Within HISS, Mo3W5Cr (space group Imm2) is found to have a DOS within ~0.4 eV of E_F of 0.343 states/eV per atom.
Within PBEsol, ScZrPtPd (space group F4̄3m) is found to have a mean atomic volume of 18 Å3/atom.
The neutral V(Hf) defect in HfAt₄ (space group P1̄) (cell size N_atoms = 30) was studied in rVV10, where its calculated largest E_g near the Fermi energy equals 0.607 eV and its calculated E_gap (HOMO-LUMO) equals 0.607 eV.
Within r²SCAN+rVV10, the (11-20) surface of Co2AgAl (space group P-6m2) (4.0 Å film) is found to have a vacuum work function of 4.4 eV.
Within r²SCAN-L, the Nb(Mo) defect in La₂MoO₆ (space group P2₁/c) (substituted fraction x = 1/4) is found to have a total spin moment per cell of 1 Bohr magnetons and a largest atomic spin magnetic moment of 0.215 Bohr magnetons.
Within PBEsol, the N(O) defect (site 2 of 2) in TaV₂MoO₆ (space group P1) (substituted fraction x = 1/18) (remark: doubtful) is found to have a total spin moment per cell of 8 Bohr magnetons and a largest atomic spin magnetic moment of 1.512 Bohr magnetons.
ScNi₅Ga₇ (space group Imm2) was studied in BEEF-vdW (remark: doubtful: it includes the strain energy of another functional's geometry), where its formation energy per atom equals -0.4 eV per atom.
A (100)-oriented film of RuZn₃ (~7 Å thick, outermost Zn replaced by Li) was studied in PBEsol, where its vacuum work function equals 3.6 eV.
Within r²SCAN+SOC, the (110) surface of HfPd2Ag (space group P4/mmm) (7.2 Å film) is found to have a vacuum work function of 4.4 eV.
The Pb(Hg) defect in metacinnabar (mercury sulfide) (3.7% Pb-doped) was studied in HSE06 (remark: doubtful), where its calculated largest E_g near the Fermi energy equals 0.422 eV, its calculated E_gap (HOMO-LUMO) equals 0.422 eV and its total spin moment per cell equals 0.000 Bohr magnetons. In experiments on HgS (F-43m), the optical gap is 0.54 eV (film, absorption edge from transmission and reflection).
Within PBEsol, a (101̄0)-oriented film of Fe₃Sn (~9 Å thick, outermost Sn replaced by Pb) is found to have a net magnetic moment μ of 1.7 Bohr magnetons per atom.
Within r²SCAN+D3(BJ)+SOC, Y₃PtAl₃Ge₂ (space group P6̄2m) is found to have a formation energy per atom of -1.0 eV per atom.
The (100) surface of CuNiO2 (space group C2/m) (7.2 Å film) was studied in HSE06 (remark: doubtful), where its net magnetic moment μ equals 0.3 Bohr magnetons per atom.
Within r2SCAN, the (101̄1) face of VMo₆ (space group R3̄m) (3.7 Å slab) is found to have a vacuum work function of 4.0 eV.
The P(Te) defect in Ag₃TaSe₂Te₂ (space group Cmm2) (substituted fraction x = 1/8) was studied in r2SCAN, where its calculated largest E_g near the Fermi energy equals 1.387 eV and its calculated E_gap (HOMO-LUMO) equals 0.000 eV.
Within PBEsol, the (101̄1) face of Au₄In₂Sb (space group R3̄m) (12.5 Å slab) is found to have a surface energy σ of 0.5 J/m2.
Ir₂Co (space group C2/m) was studied in optPBE-vdW, where its DOS within ~0.2 eV of E_F equals 1.230 states/eV per atom, its spin polarisation of the electronic states near the Fermi level equals -2.39 % and its largest atomic spin magnetic moment equals 1.453 Bohr magnetons.
The neutral V(S) defect (next to 1 Cu, 1 Ga and 2 Mn) in CuMnGaS₃ (space group P1) (cell size N_atoms = 36) was studied in SOGGA, where its total spin moment per cell equals 0.001 Bohr magnetons and its largest atomic spin magnetic moment equals 4.041 Bohr magnetons.
CdZnHg2Se3Te (space group Cm) was studied in r2SCAN, where its K_0 equals 50 GPa.
Within PET-OMat-S (machine-learned potential), the (0 1 0) face of Sc₃RhGaAl₂Sn₂ (space group Amm2) (6.0 Å slab) is found to have a surface energy σ of 1.0 J/m2.
Within HSE06, a (101) film of Ta4PtNi (about 8 Å thick) is found to have a DOS within ~0.2 eV of E_F of 0.649 states/eV per atom.
Within rev-vdW-DF2, the neutral Cu(Pd) defect (5-fold site) in La₂Pd₃CuAl₄ (space group P4̄m2) (cell size N_atoms = 30) is found to have a DOS within ~0.4 eV of E_F of 0.722 states/eV per atom.
The Au(Pt) defect (8-fold site) in Ca₂Pt₆Pd₂P (space group Cm) (substituted fraction x = 1/18) was studied in PBEsol, where its DOS within ~0.4 eV of E_F equals 0.486 states/eV per atom.
Within PBEsol, the (010) surface of InGa4NAs4 (space group Cm) (3.9 Å film) is found to have a VBM depth below vacuum of 5.4 eV.
Within PBEsol, Cu₃AgCd₂Ge₂S₄Se₄ (space group C2) is found to have an enthalpy of mixing ΔH_mix from the Fmm2 end members Cu₂CdGeS₂Se₂ and Ag₂CdGeS₂Se₂ of 3.726 meV atom⁻¹.
Within r2SCAN, the neutral Snᵢ defect in Sn₄AsTe₂S (space group P2/m) (cell size N_atoms = 32) is found to have a DOS within ~0.4 eV of E_F of 0.246 states/eV per atom.
The P(N) defect (site 2 of 2) in Hf₈Al₂C₃N₃ (space group P3̄m1) (substituted fraction x = 1/9) was studied in MACE-MPA-0 (machine-learned potential), where its substitution energy E_sub equals 2.2 eV.
Within r2SCAN, SnBi₂PbO₆ (space group R3) is found to have a hole effective mass m_h* harmonically averaged over directions of 2.922 mₑ.
Within optB88-vdW, BaIr2Sn2 (space group P4/nmm) is found to have a calculated band-gap energy of 0.0 eV.
Within LDA, V₆Ga₂C (space group I4/mmm) is found to have a DOS within ~0.2 eV of E_F of 0.850 states/eV per atom.
The O(N) defect (site 3 of 4) in InGaN₂ (space group Pc) (substituted fraction x = 1/16) was studied in r2SCAN, where its substitution energy E_sub equals -1.7 eV.
Within PBEsol, a (001) film of NiGaO3 (about 9 Å thick ({0001} on the underlying hexagonal axes), with In for the outermost Ga) is found to have an E_vac − E_CBM of 4.0 eV.